Calculated properties

crystal & space group & case & method & remark & result & lab value \\
\hline
Ru3Ni & P-6m2 & - & PET-OMAD-S (machine-learned potential) & without LO-TO splitting & top optical phonon 268 cm-1 & - \\
tetragonal diplatinum silicide & - & -0.5% biaxial strain in the (001) plane & PBEsol & - & phonon-limited resistivity at 300 K 4.1 μΩ cm & Pt2Si (I4/mmm): resistivity 35.2 μΩ cm (film, 295 K, four-point probe) \\
CdPd & P-6m2 & - & PBEsol & - & density 10.86 g/cm³; mean distance to the nearest neighbour 2.787 Å; lattice constant a 2.964 Å; lattice constant c 4.399 Å; mean distance from the Cd site to its 12 nearest neighbours 2.875 Å & - \\
Li3Al2 & R-3m & - & PET-OMAD-S (machine-learned potential) & without LO-TO splitting & top optical phonon 381 cm-1 & - \\
Cs2RbI3 & P-3m1 & - & PET-OMAD-S (machine-learned potential) & - & energy of formation -1.64 eV/atom & - \\
CsCl-type ZrRu & - & +3% biaxial strain in the (001) plane & PBE & - & volume 18.2 Å³/atom & unstrained ZrRu (Pm-3m): volume 17.21 Å³/atom (diffraction) \\
HfTi2C3 & I4/mmm & - & r2SCAN & - & bulk modulus 249 GPa & - \\
B20 CoSi & P213 & - & PET-OMAD-S (machine-learned potential) & - & longitudinal speed of sound in a polycrystal 7.503 km/s; transverse speed of sound in a polycrystal 4.183 km/s; elastic Debye temperature 632.5 K & Debye temperature 625 K (B20, from elastic constants) \\
CoB (cobalt monoboride) & Pm-3m & - & LAK & - & density of states within about 0.2 eV of the Fermi level 0.414 states/eV per atom; mean Fermi velocity 2.811 10⁵ m/s & - \\
RuW2MoC4 & Pmm2 & on the lattice of TaW2MoC4 & r2SCAN & - & density of states within about 0.2 eV of the Fermi level 0.383 states/eV per atom & - \\
ZrTaGe2 & P4/mmm & - & PBEsol & - & density of states within about 0.2 eV of the Fermi level 0.511 states/eV per atom; mean Fermi velocity 4.575 10⁵ m/s; shear modulus (Hill average) 60.28 GPa; Young's modulus (Hill average) 158.3 GPa; elastic constant C11 218.5 GPa; elastic constant C12 164.0 GPa & - \\
B4 zinc(II) oxide & - & +1.5% biaxial strain in the (0001) plane & PBEsol & - & volume 12.0 Å³/atom & unstrained ZnO (P63mc): volume 11.90 Å³/atom (293 K, diffraction) \\
MgMoN2 & P63/mmc & at 16 GPa & PBEsol & without LO-TO splitting & top optical phonon 832 cm-1 & - \\
CsCl-type ScAg & - & at 5 GPa & r2SCAN & - & electron-phonon coupling constant λ 0.364; electrons' mean free path at 300 K 5.661 nm & - \\
body-centered cubic vanadium & - & at 12 GPa & r2SCAN & - & density of states within about 0.2 eV of the Fermi level 1.565 states/eV per atom; mean Fermi velocity 4.408 10⁵ m/s; Drude plasma energy (mean over directions) 8.719 eV; resistivity times mean free path, ρλ (mean over directions) 3.339 10⁻¹⁶ Ω m² & V (Im-3m) at ambient pressure: plasma energy 5.16 eV (Drude fit by eye to infrared optical constants) \\
Pb2SeS & P4/mmm & - & PBEsol & - & density 8.030 g/cm³; mean distance to the nearest neighbour 3.006 Å; mean distance from Se to its 6 nearest neighbours 3.006 Å; mean distance from S to its 6 nearest neighbours 3.006 Å & - \\